Compound  Space group  Case  observed  Theory  Volume [Å³ per atom]
trigonal Pt2Pd3Ge2Sn3  #156  -  -  LDA  19.4
Sr2ZrTiO6  Pmna  -  -  PBE  13.2
rhombohedral Sb2SeTe2  #160  -  Sb2SeTe2 (R-3m): volume = 30.32 Å³/atom (302 K, diffraction)  LDA  29.2
FeCoPtNi  Pmmm  +1.2% biaxial strain in the (010) plane  -  EAM (force field)  11.8
tetragonal SnZrBa2O6  #123  +3% biaxial strain in the (100) plane  -  PET-OMAD-S (machine-learned potential)  15.0
tetragonal Cu6NiPt  #123  -  -  PBE  12.3
hexagonal MoSeTe  #187  -  -  PBE+D3(BJ)  21.8
cubic magnesium germanide  -  at 0.5 GPa  -  r²SCAN  21.2
MgZnSn2O6  Pm  +1% uniaxial strain along [010]  -  rigid-ion Morse (force field)  11.7
orthorhombic NbZrSi2  #47  at 10 GPa  -  PET-OMAD-S (machine-learned potential)  15.4
cubic InZn  #221  -  -  WC  20.3
orthorhombic NiCu6O4  #18  -  -  PBE+U  12.2
trigonal SnSi5C6  #156  at 5 GPa  -  PET-MAD-S 1.6 (machine-learned potential)  11.0
tetragonal AlInHgTe4  #82  -1.2% uniaxial strain along [110]  -  MACE-MPA-0 (machine-learned potential)  35.2
orthorhombic TaZrSiGe  #47  -  -  PET-OMAD-S (machine-learned potential)  17.0
B2 MnPd  Pm-3m  +2% uniaxial strain along [001]  unstrained MnPd (Pm-3m): volume = 15.63 Å³/atom (diffraction)  PBEsol  14.1
pre-perovskite lead titanium oxide  #87  -  volume = 14.65 Å³/atom (293 K, diffraction)  r²SCAN  14.7
tetragonal SrHfO3 (strontium hafnate)  #127  -  -  PBE  14.1
Ga4P3N  Cm  -1.2% biaxial strain in the (010) plane  -  PBE  18.1
cubic LiNaSe  #216  -2.25% biaxial strain in the (001) plane  -  PET-OMAD-S+D3(BJ) (machine-learned potential)  20.3
cubic PdNi3  #225  at 5 GPa  -  PBE  11.9
tetragonal CuO (copper(II) oxide)  #131  -  CuO (C2/c): volume = 10.13 Å³/atom (diffraction)  PBEsol  10.7
orthorhombic NbHfO4  #31  at 2 GPa  -  PBE  12.3
Sc4GeAlC2  P-6m2  +1.5% uniaxial strain along [0001]  -  PET-OMat-S (machine-learned potential)  17.5
cubic Zr4C3N  #221  -  -  MACE-MPA-0 (machine-learned potential)  12.9
rhombohedral TiCo  #166  -  -  optB86b-vdW  13.2
SrTiO3  Amm2  -  SrTiO3 (Pm-3m): volume = 11.91 Å³/atom (diffraction)  PBEsol  11.8
tetragonal ordered Cd0.5Zn0.5S  #115  -4.5% uniaxial strain along [100]  -  PBE  22.5
orthorhombic MoTiSe4  #51  at 1 GPa  -  PBE+D3(BJ)  19.8
hexagonal ordered Si0.5Sn0.5  #186  -  -  PBE  27.8
rhombohedral AlGa6P7  #160  -  -  GFN1-xTB (tight binding)  22.3
siderite (ferrous carbonate)  -  no spin  FeCO3 (R-3c): volume = 9.75 Å³/atom (diffraction)  PBEsol  8.0